Q: What does r²SCAN+rVV10 give for SrP2O4F4 (P4/nbm)?
A: The magnetization M is 0.0 μ_B/atom.

Task: estimate the r²SCAN result for AlInSi2O6 (P2_1).
Answer: enthalpy of formation -2.8 eV atom⁻¹

Q: What does r²SCAN give for Sr2Pm4H2O7 (C2/m) (remark: 4f moments left out)?
A: The magnetization M is 0.0 μ_B/atom.

Task: estimate the r²SCAN+rVV10 result for AuAt2Cl (Cm).
Answer: enthalpy of formation -0.1 eV atom⁻¹

Q: What does GGA-PBE give for pyrite PtP2?
A: The magnetization M is 0.0 μ_B/atom.

Q: What does r²SCAN give for CoSb2O6 (P42/mnm)?
A: The magnetization M is 0.3 μ_B/atom.

Task: estimate the r²SCAN+U result for HfMnF6 (R-3).
Answer: ρ_calc 4.46 g cm⁻³ and energy relative to the most stable decomposition products -2 meV/atom
Experiment gives HfMnF6 (Fm-3m) a density of 4.25 g/cm³ (X-ray density, X-ray powder diffraction).

Task: estimate the r²SCAN+rVV10 result for Au2Sb3 (R-3m).
Answer: ρ_calc 10.54 g cm⁻³, energy relative to the most stable decomposition products 35 meV/atom, cohesive energy 3.22 eV atom⁻¹ and D(E_F) 0.50 per eV per atom

Q: What does r²SCANh give for TaLu3O7 (C222_1)?
A: The magnetization M is 0.0 μ_B/atom.

Q: What does GGA-PBE give for VCeO4 (I4_1/amd)?
A: The enthalpy of formation is -3.0 eV atom⁻¹.

Task: estimate the GGA-PBE result for BaTeO3 (P213).
Answer: atomic volume 21 Å^3/atom
When BaTeO3 (P21/m) is measured, the volume is 18.76 Å³/atom (diffraction).

Q: What does HSE give for CaTlF3 (P4/nmm)?
A: The computed direct band gap is 4.89 eV, the ρ_calc is 5.48 g cm⁻³ and the energy relative to the most stable decomposition products is 16 meV/atom.

Task: estimate the HSE result for CuMnP (P4_222).
Answer: computed energy gap 1.2 eV

Task: estimate the r²SCAN result for ZnIr2Ba (R-3m).
Answer: atomic volume 19 Å^3/atom

Task: estimate the r²SCAN+rVV10 result for MoO3-II (P21/m).
Answer: magnetization M 0.0 μ_B/atom

Task: estimate the HSE result for FeKIO6 (P312).
Answer: computed direct band gap 3.40 eV

Q: What does r²SCAN give for Nb3KO4F2 (C2) (without spin polarization)?
A: The ρ_calc is 4.55 g cm⁻³ and the cohesive energy is 5.99 eV atom⁻¹.

Task: estimate the r²SCAN+D4 result for RhTeI (P3m1).
Answer: computed energy gap 0.8 eV

Task: estimate the r²SCAN+rVV10 result for Ca3GaAs3 (Pnma).
Answer: computed energy gap 0.7 eV

Q: What does r²SCAN give for RhV2B2 (Cmmm)?
A: The atomic volume is 10 Å^3/atom.

Task: estimate the GGA-PBE result for Fe2Se3 (C2/m).
Answer: atomic volume 25 Å^3/atom

Q: What does r²SCAN give for SrLiSb (F-43m)?
A: The enthalpy of formation is -1.0 eV atom⁻¹.

Q: What does r²SCAN give for Na3CaBiO5 (P-1)?
A: The ρ_calc is 5.00 g cm⁻³, the energy relative to the most stable decomposition products is 3 meV/atom and the cohesive energy is 4.06 eV atom⁻¹.

Task: estimate the r²SCAN result for Al13Ba7 (P-3m1).
Answer: atomic volume 27 Å^3/atom
Measurements on Al13Ba7 (P-3m1) find a volume of 27.82 Å³/atom (293 K, diffraction).

Q: What does r²SCAN+U give for CaVF6 (R-3)?
A: The enthalpy of formation is -3.5 eV atom⁻¹.

Q: What does r²SCAN+rVV10 give for Cs2AgRhCl6 (P4/mmm)?
A: The enthalpy of formation is -1.5 eV atom⁻¹.

Q: What does HSE give for GaCaSiH (P-3m1)?
A: The computed direct band gap is 1.29 eV.

Task: estimate the r²SCAN result for Mn2CoNiAs2 (P-4m2).
Answer: enthalpy of formation -0.3 eV atom⁻¹

Q: What does r²SCAN+D4 give for S2Cl4O3 (P-1)?
A: The enthalpy of formation is -0.7 eV atom⁻¹.

Task: estimate the HSE result for monoclinic Ga2O3.
Answer: computed direct band gap 4.17 eV and ρ_calc 5.91 g cm⁻³
As measured, Ga2O3 (C2/m) has a smallest direct gap of 4.9 eV (β, ARPES) and a density of 5.88 g/cm³ (beta).

Q: What does r²SCAN give for Li2Mn3O7B2 (Cc)?
A: The enthalpy of formation is -2.2 eV atom⁻¹.

Task: estimate the r²SCAN result for Tc2YNaO6 (Pmc2_1).
Answer: magnetization M 0.0 μ_B/atom